Within PBE, rhombohedral BaAl<sub>2</sub>ZrO<sub>6</sub> (R32) (at 8 GPa) is found to have an average volume per atom of 10.7 A^3/atom.
Within PBE+SOC, rock-salt NaBr (-1.5% biaxial strain in the (111) plane) is found to have an average volume per atom of 27.0 A^3/atom. In experiments on unstrained NaBr (Fm-3m), the volume is 26.64 Å³/atom (diffraction).